{"compound": "Ga2GeSe", "space_group": "I-42d", "system": "at 6 GPa", "method": "HSE06", "a-axis length [Å]": 5.589, "cell length c [Å]": 11.30, "density ρ [g/cm3]": 5.475, "mean nearest-neighbour distance [Å]": 2.401, "shortest Se–neighbor distance in the first coordination shell [Å]": 2.489, "largest Se–ligand distance in the first coordination shell [Å]": 2.489}
{"compound": "TiSnS2Se2", "space_group": "No. 6", "system": "at 4 gigapascals", "method": "r²SCAN+D3(BJ)", "a-axis length [Å]": 5.578, "b [Å]": 3.550, "cell length c [Å]": 6.309, "density ρ [g/cm3]": 5.166, "mean nearest-neighbour distance [Å]": 2.491, "shortest Sn–neighbor distance in the first coordination shell [Å]": 2.539}
{"compound": "Mg2AuIn", "space_group": "No. 65", "method": "r2SCAN", "a-axis length [Å]": 6.214, "b [Å]": 7.405, "cell length c [Å]": 3.431, "density ρ [g/cm3]": 7.583, "mean nearest-neighbour distance [Å]": 2.963}
{"compound": "aluminum oxide", "space_group": "No. 36", "system": "+2% (001) biaxial strain", "method": "r2SCAN", "a-axis length [Å]": 9.870, "b [Å]": 5.620, "cell length c [Å]": 4.868, "density ρ [g/cm3]": 2.508, "mean nearest-neighbour distance [Å]": 1.734, "shortest O–neighbor distance in the first coordination shell [Å]": 1.694, "experimental value": "unstrained Al2O3 (hexagonal, R-3c): density 4 g/cm³"}
{"compound": "HfTaNb2N4", "space_group": "No. 99", "method": "r2SCAN", "a-axis length [Å]": 3.102, "cell length c [Å]": 9.090, "density ρ [g/cm3]": 11.42, "mean nearest-neighbour distance [Å]": 2.207}
{"compound": "V2MoS5Te", "space_group": "No. 156", "method": "r²SCAN+D3(BJ)", "a-axis length [Å]": 3.232, "cell length c [Å]": 18.59, "density ρ [g/cm3]": 4.795, "mean nearest-neighbour distance [Å]": 2.406}
{"compound": "LiBaSb", "space_group": "P63/mmc", "method": "PBEsol", "a-axis length [Å]": 4.876, "cell length c [Å]": 8.948, "density ρ [g/cm3]": 4.796, "mean nearest-neighbour distance [Å]": 3.075, "experimental value": "a = 4.898, c = 9.014 Å (293 K, diffraction)"}
{"compound": "Cd3ZnS2Te2", "space_group": "No. 160", "method": "r2SCAN", "a-axis length [Å]": 4.315, "cell length c [Å]": 42.31, "density ρ [g/cm3]": 5.272, "mean nearest-neighbour distance [Å]": 2.568}
{"compound": "La2SbS", "space_group": "No. 12", "method": "r2SCAN", "a-axis length [Å]": 6.271, "b [Å]": 6.272, "cell length c [Å]": 6.262, "density ρ [g/cm3]": 5.820, "mean nearest-neighbour distance [Å]": 3.131, "average distance from S to its 6 nearest neighbors [Å]": 3.134}
{"compound": "NiCu4Al5", "space_group": "No. 123", "method": "r2SCAN", "a-axis length [Å]": 2.951, "cell length c [Å]": 14.52, "density ρ [g/cm3]": 5.878, "mean nearest-neighbour distance [Å]": 2.529}
{"compound": "Mo3S4SeTe", "space_group": "No. 8", "method": "r²SCAN+D3(BJ)", "a-axis length [Å]": 13.06, "b [Å]": 3.252, "cell length c [Å]": 9.974, "density ρ [g/cm3]": 5.839, "mean nearest-neighbour distance [Å]": 2.444, "conventional unit-cell parameter β [deg]": 123.3}
{"compound": "SnS2", "space_group": "R-3m", "method": "r²SCAN+D3(BJ)", "a-axis length [Å]": 3.659, "cell length c [Å]": 53.60, "density ρ [g/cm3]": 4.396, "mean nearest-neighbour distance [Å]": 2.569, "shortest Sn–neighbor distance in the first coordination shell [Å]": 2.569, "largest Sn–ligand distance in the first coordination shell [Å]": 2.569, "experimental value": "a = 3.647, c = 53.118 Å (18R); SnS2 (α): density 4.5 g/cm³"}
{"compound": "NbRh5", "space_group": "No. 65", "system": "+2.4% (001) biaxial strain", "method": "r2SCAN", "a-axis length [Å]": 3.942, "b [Å]": 11.78, "cell length c [Å]": 3.778, "density ρ [g/cm3]": 11.50, "mean nearest-neighbour distance [Å]": 2.710, "shortest Nb–neighbor distance in the first coordination shell [Å]": 2.730}
{"compound": "Li7O2Cl3", "space_group": "No. 139", "method": "r2SCAN", "a-axis length [Å]": 3.826, "cell length c [Å]": 20.43, "density ρ [g/cm3]": 2.076, "mean nearest-neighbour distance [Å]": 2.074, "shortest O–neighbor distance in the first coordination shell [Å]": 1.891, "largest O–ligand distance in the first coordination shell [Å]": 1.930}
{"compound": "SrLaO4", "space_group": "Cm", "method": "r2SCAN", "a-axis length [Å]": 6.994, "b [Å]": 4.094, "cell length c [Å]": 6.813, "density ρ [g/cm3]": 4.982, "mean nearest-neighbour distance [Å]": 2.019, "conventional unit-cell parameter β [deg]": 96.84}
{"compound": "V2Al", "space_group": "Cmcm", "method": "r2SCAN", "a-axis length [Å]": 4.250, "b [Å]": 9.386, "cell length c [Å]": 4.162, "density ρ [g/cm3]": 5.156, "mean nearest-neighbour distance [Å]": 2.556, "shortest V–neighbor distance in the first coordination shell [Å]": 2.538}